Calculated properties

We ran PBEsol on ordered GaAs0.8Sb0.2 in Cm and found that its lattice constant a is 7.046 Å and its lattice constant c is 16.81 Å.
We ran PBEsol on Si substituting for As in Li2BiAsO6 in R3 (1 in 4) and found that its lattice constant a is 5.170 Å, its lattice constant c is 14.13 Å, its mean distance from the doped site to its 6 nearest neighbours is 1.800 Å and its change in volume per atom is -0.884 %.
We ran PBE on SiGe in Pmm2 and found that its lattice constant a is 3.970 Å, its lattice constant b is 7.930 Å and its lattice constant c is 5.613 Å.
When SnSi2C3 in P3m1 is calculated with PBE, the lattice constant a is 3.264 Å and the lattice constant c is 8.051 Å.
We ran PBEsol on orthorhombic NiSi in Pnma and found that its lattice constant a is 5.084 Å, its lattice constant b is 3.371 Å, its lattice constant c is 5.511 Å, its density is 6.102 g/cm³, its mean distance to the nearest neighbour is 2.265 Å and its shortest distance between two atoms is 2.265 Å. Measurements on it find a = 5.18, b = 3.34, c = 5.62 Å (diffraction, on the paper's own axes) and a density of 5.86 g/cm³ (B31 (MnP type)).
We ran PBEsol on a substitutional Co dopant in Fe in R-3m (11.1% Co-doped, under +4.5% (111) epitaxial strain) and found that its lattice constant a is 4.115 Å, its lattice constant c is 2.384 Å, its mean distance from the doped site to its 8 nearest neighbours is 2.468 Å and its change in volume per atom is 0.553 %.
When MnRhP4 in P2/m is calculated with LDA, the lattice constant a is 5.023 Å, the lattice constant b is 2.766 Å and the lattice constant c is 5.712 Å.
When Si substituting for C in Hf2InC MAX phase in P63/mmc (1 in 8) is calculated with r²SCAN, the lattice constant a is 3.355 Å, the lattice constant c is 14.82 Å, the mean distance from the doped site to its 6 nearest neighbours is 2.455 Å and the change in volume per atom is 3.084 %.
We ran r²SCAN on Nb4CN in P2_1/m and found that its lattice constant a is 4.919 Å, its lattice constant b is 3.127 Å, its lattice constant c is 10.84 Å, its density is 7.917 g/cm³, its mean distance to the nearest neighbour is 2.177 Å and its β of the conventional cell is 90.09 °.
When Cd2SSe in P-4m2 is calculated with PBE, the lattice constant a is 4.277 Å and the lattice constant c is 6.050 Å.
When substitutional In on the Cd site (site 2 of 3) in Cd5ZnSe6 in R3 (1 of 10 replaced) is calculated with PBEsol, the lattice constant a is 7.396 Å, the lattice constant c is 20.76 Å, the mean distance from the doped site to its 4 nearest neighbours is 2.718 Å and the change in volume per atom is 1.284 %.
When ordered Cd0.5Hg0.5Se in P3m1 is calculated with PBEsol, the lattice constant a is 4.327 Å, the lattice constant c is 7.057 Å, the density is 6.833 g/cm³, the mean distance to the nearest neighbour is 2.646 Å and the shortest distance between two atoms is 2.640 Å.
When ordered KTa0.5Nb0.5O3 in Pm is calculated with PBEsol, the lattice constant a is 3.978 Å, the lattice constant b is 7.958 Å and the lattice constant c is 4.019 Å.
When CuGaS2 in P4/mmm is calculated with r²SCAN, the lattice constant a is 3.559 Å and the lattice constant c is 4.946 Å.
When GeSiO4 in P21212 is calculated with PBE, the lattice constant a is 4.236 Å, the lattice constant b is 4.682 Å and the lattice constant c is 5.256 Å.
We ran PBE on NaGe2N3 in Cmc21 and found that its lattice constant a is 9.961 Å, its lattice constant b is 5.850 Å, its lattice constant c is 5.190 Å, its density is 4.618 g/cm³, its mean distance to the nearest neighbour is 1.933 Å and its shortest distance between two atoms is 1.815 Å. Experimentally, it has a = 9.866, b = 5.783, c = 5.122 Å (powder, time-of-flight neutron diffraction, on the paper's own axes).
We ran PBEsol on Al3As2Sb in Imm2 and found that its lattice constant a is 4.128 Å, its lattice constant b is 12.39 Å and its lattice constant c is 5.837 Å.
When W2MoN3 in P-6m2 (+2% biaxial strain in the (0001) plane) is calculated with PBEsol, the lattice constant a is 2.901 Å and the lattice constant c is 8.470 Å.
When Ba2ZrTiO6 in Fm-3m is calculated with r²SCAN, the lattice constant a is 8.196 Å, the density is 6.150 g/cm³, the mean distance to the nearest neighbour is 2.183 Å and the mean distance from Ba to its 12 nearest neighbours is 2.898 Å.
When substitutional N on the O site (site 4 of 5) in HfWO5 in Pm (N doping level: 2.86%) is calculated with r²SCAN (remark: doubtful: the cells may differ in a second way, such as a distortion that only some of them made, so their differences needn't come from the stated change), the lattice constant a is 3.873 Å, the lattice constant b is 3.875 Å, the lattice constant c is 6.533 Å, the mean distance from the doped site to its 3 nearest neighbours is 2.069 Å and the change in volume per atom is 2.055 %.
We ran PBE on substitutional O on the N site (next to 4 Ge) in ordered Ge2.5Si0.5N4 in R-3m (1 of 16 replaced) and found that its lattice constant a is 5.850 Å, its lattice constant c is 14.29 Å, its mean distance from the doped site to its 4 nearest neighbours is 2.050 Å and its change in volume per atom is 1.522 %.
We ran PBE on ordered ZnS0.5Se0.5 in P3m1 (-3% biaxial strain in the (0001) plane) and found that its lattice constant a is 3.830 Å and its lattice constant c is 6.598 Å.
We ran PBEsol on ordered Ga0.6Al0.4P0.6As0.4 in Cm and found that its lattice constant a is 6.782 Å, its lattice constant b is 3.915 Å and its lattice constant c is 16.14 Å.
When substitutional Ge on the In site in zinc blende InN (1 of 16 replaced) is calculated with PBE, the lattice constant a is 5.024 Å, the mean distance from the doped site to its 4 nearest neighbours is 1.934 Å and the change in volume per atom is -1.653 %.